First-principles data

Within DFT (PBEsol), a (100)-oriented surface of zirconium(IV) oxide (ZrO2) (P4_2/nmc) (9.0 Å film) is found to have a calculated smallest direct gap of 3.066 eV. Measurements on ZrO2 (tetragonal, P42/nmc) find a smallest direct gap of 5.87 eV (film, nanostructure, 5 nm layers in Al2O3 nanolaminate, Al2O3 absorption subtracted, optical transmission and reflection).
BiSbS3 (R3m) was studied in r²SCAN+D3(BJ), where its calculated smallest direct gap equals 0.571 eV.
Within rev-vdW-DF2, a nanosheet of boron nitride (BN) (P-6m2) (2 layers) is found to have a calculated smallest direct gap of 4.514 eV. As measured, BN (hexagonal (h-BN), P63/mmc) has a smallest direct gap of 6.45 eV (film, doped, 300 K, photocurrent excitation spectroscopy).
Within DFT (PBE), ordered Ga0.5Al0.5N (P3m1) is found to have a calculated smallest direct gap of 2.881 eV.
Within rev-vdW-DF2, a nanosheet of aluminum chloride oxide (AlOCl) (Pmmn) (2 layers) is found to have a calculated smallest direct gap of 5.957 eV.
Within DFT (PBE), a (010)-oriented surface of lautite (CuAsS) (5.7 Å film) is found to have a calculated smallest direct gap of 0.942 eV.
Within DFT (PBEsol), the ordered Sc0.5Ga0.5N (10-10) surface (R-3m) (5.4 Å film) is found to have a calculated smallest direct gap of 0.890 eV.
A (001)-oriented surface of bismuth selenide chloride (BiSeCl) (Pnma) (11.7 Å film) was studied in DFT (PBE), where its calculated smallest direct gap equals 1.750 eV.
the ordered Ge0.25Si0.75 (100) surface (C2) (6.7 Å film, hydrogen-capped) was studied in r2SCAN meta-GGA, where its calculated smallest direct gap equals 1.368 eV.
A (11-20)-oriented surface of calcium hydride chloride (CaHCl) (P6_3/mmc) (5.8 Å film) was studied in DFT (PBE), where its calculated smallest direct gap equals 2.955 eV.
A (100)-oriented surface of argutite (germanium(IV) oxide) (11.1 Å film) was studied in HSE06@PBE, where its calculated smallest direct gap equals 3.735 eV. When bulk GeO2 (rutile, P42/mnm) is measured, the band gap is 4.68 eV (10 K, optical absorption).
the MgCdZn3S5 (11-20) surface (R3m) (5.8 Å film) was studied in revPBE+D3(BJ), where its calculated smallest direct gap equals 2.917 eV.